Computed values

PET-OMAD-S (machine-learned potential) predicts that Ti8V2C3N3 [P3m1] has a c$_{44}$ of 39.03 GPa and a highest zone-center phonon frequency of the computed cell of 672.6 1/cm. PET-OMAD-S (machine-learned potential) predicts that W$_3$TaTi$_2$ [P3m1] has a c$_{44}$ of 62.42 GPa, an isotropic Poisson ratio (VRH) of 0.366, an isotropic aggregate V$_P$ of 4.389 km s⁻¹, a transverse sound velocity v$_t$ of the polycrystalline aggregate of 2.018 km s⁻¹ and a Debye temperature derived from elastic moduli of 268.7 K. MACE-MPA-0 (machine-learned potential) gives Sn$_2$CdMgO$_6$ [R3] a c$_{44}$ of 42.42 GPa. PET-OMat-S+D3(BJ) (machine-learned potential) gives Ca$_2$BaNSb [P4/mmm] a c$_{44}$ of 30.36 GPa and an isotropic Poisson ratio (VRH) of 0.196. SevenNet-0 (machine-learned potential) gives GaZnNi$_2$ [P4/mmm] (remark: doubtful: it relaxed to a cell whose proportions differ from the given one's by over 8%) a c$_{44}$ of 54.15 GPa and an isotropic Poisson ratio (VRH) of 0.409. SevenNet-0 (machine-learned potential) gives CdMgSSe [P3m1] a c$_{44}$ of 12.48 GPa, an isotropic Poisson ratio (VRH) of 0.362, an isotropic aggregate V$_P$ of 4.019 km s⁻¹, a transverse sound velocity v$_t$ of the polycrystalline aggregate of 1.866 km s⁻¹ and a Debye temperature derived from elastic moduli of 210.0 K. Stillinger-Weber (force field) predicts that Cd$_8$Se$_3$STe$_4$ [P3m1] has a c$_{44}$ of 23.24 GPa, a highest zone-center phonon frequency of the computed cell of 331.7 1/cm, a formation energy referenced to the P3m1 phases of Cd$_2$STe and Cd$_2$SeTe of 0.094 meV/atom, an isotropic Poisson ratio (VRH) of 0.279, an isotropic aggregate V$_P$ of 3.753 km s⁻¹ and a transverse sound velocity v$_t$ of the polycrystalline aggregate of 2.078 km s⁻¹. PET-MAD-S 1.6 (machine-learned potential) predicts that Ge$_3$Sn$_3$P$_2$N$_6$ [P-6] has a c$_{44}$ of 31.99 GPa and a highest zone-center phonon frequency of the computed cell of 812.2 1/cm. PET-OMat-S (machine-learned potential) predicts that Al$_2$Ga$_2$PdGe [R3m] has a c$_{44}$ of 16.84 GPa. MACE-MPA-0 (machine-learned potential) predicts that AlInO$_3$ [R32] has a c$_{44}$ of 79.94 GPa, a highest zone-center phonon frequency of the computed cell of 654.4 1/cm, an isotropic Poisson ratio (VRH) of 0.299, an isotropic aggregate V$_P$ of 7.199 km s⁻¹, a transverse sound velocity v$_t$ of the polycrystalline aggregate of 3.855 km s⁻¹ and a Debye temperature derived from elastic moduli of 579.1 K. SevenNet-l3i5 (machine-learned potential) gives Fe$_4$CrTi$_3$S$_8$ [P-3m1] (remark: doubtful: it relaxed to a cell whose proportions differ from the given one's by over 8%) a c$_{44}$ of 94.99 GPa, a highest zone-center phonon frequency of the computed cell of 367.6 1/cm and a formation energy referenced to the P-3m1 phases of TiFeS$_2$ and CrFeS$_2$ of 8.548 meV/atom. MACE-MPA-0 (machine-learned potential) predicts that La6YLuO12 [R-3] has a c$_{44}$ of 44.05 GPa, a highest zone-center phonon frequency of the computed cell of 530.0 1/cm and a formation energy referenced to the R-3 phases of La$_3$YO$_6$ and La$_3$LuO$_6$ of 4.886 meV/atom. PET-MAD-S 1.6 (machine-learned potential) predicts that Zr$_2$CSe [R-3m] has a c$_{44}$ of 105.1 GPa, an isotropic Poisson ratio (VRH) of 0.220, an isotropic aggregate V$_P$ of 6.352 km s⁻¹, a transverse sound velocity v$_t$ of the polycrystalline aggregate of 3.806 km s⁻¹ and a Debye temperature derived from elastic moduli of 491.9 K. PET-OMat-S (machine-learned potential) gives Ni$_2$CoFe [P4mm] a c$_{44}$ of 97.73 GPa, an isotropic Poisson ratio (VRH) of 0.318, an isotropic aggregate V$_P$ of 5.588 km s⁻¹, a transverse sound velocity v$_t$ of the polycrystalline aggregate of 2.886 km s⁻¹ and a Debye temperature derived from elastic moduli of 432.3 K. MACE-MPA-0 (machine-learned potential) predicts that low cristobalite (silica) has a c$_{44}$ of 71.30 GPa. When it is measured, the C44 is 67.2 GPa (Brillouin scattering). SevenNet-0 (machine-learned potential) gives Sn$_2$CuAu [P3m1] a c$_{44}$ of 19.38 GPa and an isotropic Poisson ratio (VRH) of 0.411.